Computed values

crystal  symmetry  method  volume [Å3/atom]  experiment
ordered ScAs$_{0.25}$P$_{0.75}$  Pm-3m  GGA-PBEsol  18.5  -
rock-salt indium phosphide  Fm-3m  revPBE  22.1  InP (F-43m): volume = 25.27 Å³/atom (diffraction)
tetradymite-type Sb$_2$SeTe$_2$  R-3m  r²SCAN+D4  31.1  volume = 30.32 Å³/atom (302 K, diffraction)
claudetite (arsenic trioxide)  P2$_1$/c  MACE-MPA-0+D3(BJ) (machine-learned potential)  16.5  volume = 15.74 Å³/atom (diffraction)